Simulation summary

Compound & Symmetry & System & Method & Remark & Result & measured \\
\hline
rhombohedral ScMn$_{2}$Co$_{3}$ & #160 & - & r²SCAN & - & net magnetization 1.92 μ_B/atom & - \\
hexagonal Nb$_{2}$Mn$_{3}$Si & #194 & j: 0.52, double counting: fixed, kelvin: 600 & PBEsol+DMFT at 600 K with J = 0.52 eV and a fixed double counting & - & magnetic-ion character at the poorer band edge in DMFT, set to 0 if gapless or if a wide band determines the gap 0.0 % & - \\
LuPd2Al & Fm-3m & - & r²SCAN & - & net magnetization 0.00 μ_B/atom & - \\
tetragonal V$_{2}$O$_{2}$F & #139 & - & r²SCAN+rVV10 & - & net magnetization 0.00 μ_B/atom & - \\
hexagonal RaCdTl & #194 & - & r²SCAN & - & theoretical density 8.30 g/cc; cohesive energy per atom 1.90 eV per atom; D(E$_{F}$) 0.22 per eV per atom & - \\
PtCd4 & Im-3m & - & r²SCAN & - & theoretical density 8.87 g/cc; cohesive energy per atom 2.26 eV per atom; D(E$_{F}$) 0.228 per eV per atom & - \\
cubic ZrPtSb & #216 & - & PBE & - & theoretical density 10.06 g/cc; decomposition energy (negative if stable) 111 meV atom⁻¹; cohesive energy per atom 5.55 eV per atom; D(E$_{F}$) 1.34 per eV per atom & - \\
cubic Cs$_{2}$GaSbBr$_{6}$ & #225 & - & rev-vdW-DF2 & - & cell volume per atom 36.9 Å³ per atom & - \\
Cs3NbTe4 & P-421c & - & r²SCAN & - & E$_{f}$ -1.04 eV per atom & - \\
hexagonal VCrB$_{4}$ & #191 & - & r²SCAN & - & modulus of rigidity (G) 213.6 GPa; Young's modulus 501 GPa & - \\
PtIr3S6 & Pc & - & r²SCAN & - & K$_{0}$ 177 GPa & - \\
BeP2O4F4 & I213 & - & r²SCAN+rVV10 & - & cell volume per atom 17.7 Å³ per atom & - \\
orthorhombic ReF$_{4}$ & #64 & - & r²SCAN & - & theoretical density 6.71 g/cc; decomposition energy (negative if stable) 126 meV atom⁻¹; cohesive energy per atom 4.36 eV per atom & ReF4 (phase not stated): density = 7.49 g/cm³ \\
triclinic Fe$_{3}$VO$_{6}$ & #1 & - & r²SCAN+U & the magnetic order is undecided & magnetic polarization J 0.00 T; FM stabilisation energy against the most favourable competing order -188 meV per magnetic atom & - \\
trigonal HgTlSi$_{5}$As$_{3}$ & #156 & - & HSE06 & - & calculated band gap 0.15 eV & - \\
monoclinic La$_{2}$CuAuSe$_{4}$ & #13 & - & HSE06 & - & calculated direct band gap 1.79 eV & - \\
orthorhombic Fe$_{2}$VO$_{4}$ & #74 & - & r²SCAN & - & E$_{f}$ -1.97 eV per atom & - \\
2-MnP$_{4}$ & - & - & r²SCAN+rVV10 & - & K$_{0}$ 148 GPa & - \\
monoclinic LiAg$_{2}$VO$_{4}$ & #7 & - & r²SCAN & - & cell volume per atom 13.2 Å³ per atom & - \\
CsCu3Se2 & P-3m1 & - & r²SCAN & - & ε$_{s}$ 6.7 & - \\
wolframite-type MnMoO$_{4}$ & - & - & r²SCAN+U & - & E$_{f}$ -2.07 eV per atom & MnMoO4 (C2/m): formation enthalpy = -284.8 kcal/mol (298 K, solution calorimetry) \\
tetragonal UMn$_{2}$Si$_{2}$ & #139 & - & r²SCAN & - & cell volume per atom 16.7 Å³ per atom & volume = 15.75 Å³/atom (diffraction) \\
monoclinic BeMnPN$_{3}$ & #9 & - & r²SCAN+rVV10 & - & maximum magnetic moment on an individual atom 3.87 μ_B; magnetic polarization J 0.00 T; FM stabilisation energy against the most favourable competing order -173.2 meV per magnetic atom & - \\
tetragonal AlCr$_{2}$Ta$_{3}$O$_{12}$ & #109 & - & r²SCAN+U & - & E$_{f}$ -3.00 eV per atom & - \\